SnPd5 (space group Pmmn, No. 59), on the lattice of Pd5Al / revTPSS / computed VBM–CBM gap: 0.00 eV
In2AuPtLa (space group P4/nmm, No. 129) / DFT-PBEsol / E_f: -0.67 eV atom⁻¹
CmPt2 (space group Fd-3m, No. 227), at 12 GPa / DFT-PBEsol / mean density of states in a window of roughly ±0.2 eV centred on E_F: 0.492 states/eV per atom / largest atomic spin magnetic moment: 6.635 μB
full-Heusler Co2MnGe / PBEsol+SOC / net magnetization: 1.25 μB per atom [experiment: saturation moment per atom 1.28 μB (L21, spontaneous magnetisation at 4.2 or 5 K)]
ZrAg2MgSe4 (space group I-4, No. 82) / HSE12s (remark: without LO-TO splitting) / highest optical phonon frequency at Γ: 274 1/cm
Cu3Ti (space group Pm-3m, No. 221) / DFT-HSE06 (remark: doubtful) / volume: 13.7 Å3/atom
FeTa5 (space group P4/mmm, No. 123) / DFT-r2SCAN / c13: 159.8 GPa / c33: 277.3 GPa / c44: 73.65 GPa / largest atomic spin magnetic moment: 1.718 μB / VRH Poisson's ratio: 0.349 / polycrystalline longitudinal sound velocity: 4.303 km/s
Mg7Se5Te2 (space group R3m, No. 160) / DFT-r2SCAN / lattice parameter a: 4.301 Å / lattice constant c: 73.92 Å / mass density: 3.450 g/cm³ / avg. NN distance r_NN: 2.598 Å / minimum first-shell distance around Mg: 2.571 Å / distance from Mg to its farthest first-shell neighbor: 2.789 Å
VS (space group Cmcm, No. 63), on the lattice of VSe / AM05 / computed VBM–CBM gap: 0.36 eV
ZnCo2Y3 (space group P4/mmm, No. 123) / GAM / mean density of states in a window of roughly ±0.2 eV centred on E_F: 0.870 states/eV per atom / spin polarization near the Fermi level: -15.86 % / largest atomic spin magnetic moment: 1.185 μB
SeO2 (space group P42/mbc) / HSE06+D3(BJ) / computed lowest direct band-gap energy E_dir: 5.311 eV / median optical transition energy E_med: 8.552 eV
InAlNi2Ca (space group I-4m2, No. 119) / BEEF-vdW / volume: 19.0 Å3/atom
MoSr3O6 (space group P21/c, No. 14), -2% biaxial strain in the (100) plane / DFT-PBEsol / computed lowest direct band-gap energy E_dir: 2.572 eV
InSn4AuSb4 (space group P2, No. 3) / DFT-PBEsol / volume: 26.4 Å3/atom
NaKFrSb (space group P-3m1, No. 164) / DFT-PBEsol / computed VBM–CBM gap: 0.31 eV
SnHf3 (space group Cmcm, No. 63) / DFT-HSE06 / mean density of states in a window of roughly ±0.2 eV centred on E_F: 0.512 states/eV per atom
CdSr2Ba3O6 (space group C2, No. 5) / MACE-MPA-0+D3(BJ) (machine-learned potential) / volume: 18.7 Å3/atom
SnMgSe2 (space group P4/nmm, No. 129) / DFT-r2SCAN / computed VBM–CBM gap: 0.40 eV
InGa3As3Sb (space group P3m1) / DFT-r2SCAN / c44: 29.40 GPa / VRH Poisson's ratio: 0.259 / empirically predicted hardness H_V: 5.291 GPa / polycrystalline longitudinal sound velocity: 4.461 km/s / polycrystalline transverse sound velocity: 2.545 km/s / Debye temperature from elastic constants: 285.2 K
Pd2USi2 (space group I4/mmm, No. 139), +1.2% biaxial strain in the (001) plane / LDA+SOC / mean density of states in a window of roughly ±0.4 eV centred on E_F: 1.421 states/eV per atom / largest atomic spin magnetic moment: 1.433 μB / largest magnitude of the atomic orbital moment μ_L: 2.426 μB [experiment: unstrained Pd2USi2 (I4/mmm): ordered moment 1.96 μB (powder, for U, 4.2 K, neutron diffraction)]
Ti2InSi (space group P4/mmm) / DFT-PBEsol / c13: 78.06 GPa / c33: 218.3 GPa / c44: 78.27 GPa / VRH Poisson's ratio: 0.325 / polycrystalline longitudinal sound velocity: 5.553 km/s / polycrystalline transverse sound velocity: 2.829 km/s
BiSbO2Se (space group Cmmm, No. 65), -2.25% biaxial strain in the (001) plane, other dimensions held / DFT-HSE06 / computed lowest direct band-gap energy E_dir: 1.640 eV
ordered Sc0.25Ga0.5Al0.25N (space group Pm, No. 6), +2.25% shear strain between [100] and [010] / DFT-PBEsol / conduction-band effective mass: 0.28 mₑ
Zr3S2Se2Te2 (space group P3m1, No. 156), P3m1 order with 18% unlike pairs / r2SCAN+D3(BJ) / mass density: 5.123 g/cm³ / avg. NN distance r_NN: 2.716 Å / lattice parameter a: 3.714 Å / lattice constant c: 40.74 Å
O (space group P42/mnm, No. 136), at 4 GPa / r2SCAN+D3(BJ) / volume: 12.8 Å3/atom
Rh2Y5O12 (space group C2/m, No. 12), at 8 GPa / DFT-r2SCAN / distance from Y to its farthest first-shell neighbor: 2.359 Å / volume change: -4.357 %
GeSiCSn (space group I212121) / GW (G0W0@r2SCAN) / computed lowest direct band-gap energy E_dir: 1.210 eV
Zn3Rh2Y (space group P6/mmm, No. 191) / HSE12s+SOC / volume: 16.8 Å3/atom
ordered Mn3Si0.5Ge0.5C (space group I-42m, No. 121), +1% biaxial strain in the (001) plane / DFT-r2SCAN / net magnetization: 1.49 μB per atom
Ag2W2NbMo3 (space group Pmm2, No. 25), at 3 GPa / DFT-HSE06 (remark: doubtful: it relaxed to a cell whose proportions differ from the given one's by over 8%) / computed VBM–CBM gap: 0.00 eV
MnMgRb2F6 (space group P4/mmm, No. 123), +1.5% biaxial strain in the (001) plane / PBEsol+SOC (remark: not the ground state) / net magnetization: 0.50 μB per atom
Al5Pt3 (space group C2/m, No. 12) / PET-OMat-S (machine-learned potential) / bulk modulus B: 115 GPa